{"compound": "rhombohedral zirconium(IV) telluride", "space_group": "R-3m, No. 166", "method": "r²SCAN+D3(BJ)", "N(E) within ~0.2 eV of EF [states/eV per atom]": 0.219}
{"compound": "trigonal MgS4Zn3", "space_group": "P3m1, No. 156", "method": "evGW0@r²SCAN", "calculated VBM–CBM gap [eV]": 4.0, "lab value": "Zn0.75Mg0.25S (alloy, P63mc): band gap = 3.95 eV (film, 300 K, optical transmission)"}
{"compound": "tetragonal AcCsF4", "space_group": "P4/mmm, No. 123", "system": "uniaxial [001] strain of +2%", "method": "DFT-PBEsol", "V/N [Å3/atom]": 21}
{"compound": "BaPb3Sb2O", "space_group": "I4mm", "method": "SevenNet-0 (machine-learned potential)", "maximum zone-centre phonon frequency ω_max of the modelled cell [1/cm]": 294.1}
{"compound": "orthorhombic CGe3Si2", "space_group": "Imm2, No. 44", "system": "(001) in-plane biaxial strain of +0.5%", "method": "MACE-MPA-0 (machine-learned potential)", "remark": "without LO-TO splitting", "highest-frequency Γ mode without LO–TO splitting [1/cm]": 481}
{"compound": "Zr3HfSi4", "space_group": "Pm", "method": "DFT-r2SCAN", "ΔEf [eV/atom]": -1.0}
{"compound": "MoPt2-type CrNi2", "method": "DFT-PBEsol", "N(E) within ~0.2 eV of EF [states/eV per atom]": 0.930, "⟨vF⟩ [10⁵ m/s]": 2.846}
{"compound": "trigonal MoSe2Te2V", "space_group": "P3m1, No. 156", "method": "PET-OMat-S (machine-learned potential)", "remark": "doubtful: it includes the strain energy of another functional's geometry", "ΔEf [eV/atom]": -0.5}
{"compound": "rhombohedral BiNbO6Pb2", "space_group": "R3, No. 146", "method": "DFT-r2SCAN", "calculated VBM–CBM gap [eV]": 2.5}
{"compound": "monoclinic Al3AsGaP3", "space_group": "Pm, No. 6", "method": "MACE-MPA-0 (machine-learned potential)", "remark": "without LO-TO splitting", "highest-frequency Γ mode without LO–TO splitting [1/cm]": 398}
{"compound": "SrZnSO5", "space_group": "C2/c", "method": "DFT-r2SCAN", "ΔEf [eV/atom]": -1.6}
{"compound": "trigonal Be3Mg5S6Se2", "space_group": "P3m1, No. 156", "method": "DFT-HSE06", "ΔEf [eV/atom]": -1.3}